First-principles data

When monoclinic In$_{2}$GaAlO$_{6}$ (Cm) ((001) biaxial strain, ε = -1%) is calculated with SevenNet-0 (machine-learned potential), the atomic volume is 12.0 Å³ per atom.
We ran DFT-PBE on cubic CoNi$_{3}$Si$_{8}$ (Pm$\bar{3}$m) ((001) biaxial strain, ε = +1%) and found that its ρ$_{calc}$ is 4.784 g/cm^3, its nearest-neighbor distance averaged over all atoms is 2.336 Å, its shortest Si–X distance (X in the first shell) is 2.330 Å, its maximum first-shell bond length around silicon is 2.357 Å and its strain perpendicular to the (001) plane is -1.055 %.
We ran DFT (LDA) on rhombohedral Co$_{3}$NiSi$_{4}$ (R3) (remark: doubtful: it includes the strain energy of another functional's geometry) and found that its formation energy is -0.67 eV atom⁻¹.
We ran DFT-PBEsol on HfZr2TiO8 (P-42m) (+1.5% biaxial strain in the (001) plane) (remark: doubtful) and found that its average electron effective mass is 2.00 m₀.
We ran DFT-PBEsol on tetragonal SrFeO$_{2}$ (P4/mmm) (using the CaFeO$_{2}$ cell parameters) and found that its total magnetic moment per atom is 0.78 Bohr magnetons per atom.
We ran DFT-PBE on tetragonal TiTaO$_{4}$ (I$\bar{4}$m2) ([100] axis strained uniaxially by +1%) and found that its total magnetic moment per atom is 0.13 Bohr magnetons per atom.
When cubic Ni$_{4}$CrGeO$_{8}$ (F$\bar{4}$3m) is calculated with PBE+U, the length of lattice vector a is 8.322 Å.
When layered Li2MnO3 (C2/m) is calculated with LAK (remark: not the ground state), the calculated band gap is 2.63 eV. As measured, it has an optical gap of 2.03 eV (roughly, at an unstated temperature, from the optical absorption edge).
We ran DFT (LDA) on V2CN (P4/mmm) (-2.4% biaxial strain in the (110) plane) and found that its atomic volume is 8.2 Å³ per atom.
When rhombohedral BiSbSe$_{3}$ (R3m) ((0001) biaxial strain, ε = +1%) is calculated with revTPSS, the calculated band gap is 0.00 eV.
We ran revPBE+SOC on rhombohedral SnSiGe$_{2}$ (R3m) and found that its formation energy is 0.09 eV atom⁻¹.
We ran PET-OMat-S (machine-learned potential) on Cs3TaO8 (I-42m) (-1.5% biaxial strain in the (110) plane) and found that its atomic volume is 19.7 Å³ per atom.
When tetragonal ZrTiO$_{4}$ (I$\bar{4}$m2) ((001) biaxial strain, ε = -1.6%) is calculated with PET-OMAD-S (machine-learned potential), the atomic volume is 12.6 Å³ per atom.
When tetragonal perovskite LiLaTi$_{2}$O$_{6}$ is calculated with DFT-PBE, the formation energy is -2.99 eV atom⁻¹.
When monoclinic Li$_{2}$CO$_{3}$ (C2/m) is calculated with DFT-PBE, the ρ$_{calc}$ is 2.168 g/cm^3, the nearest-neighbor distance averaged over all atoms is 1.556 Å, the length of lattice vector a is 8.696 Å, the unit-cell parameter b is 4.894 Å, the lattice parameter c is 5.429 Å and the angle between the a and c axes of the conventional cell is 101.6 °. In the lab, Li2CO3 (C2/c) shows a density of 2.11 g/cm³ (273 K).
When L12 PtNi$_{3}$ (Pm$\bar{3}$m) is calculated with SevenNet-0 (machine-learned potential), the atomic volume is 12.1 Å³ per atom.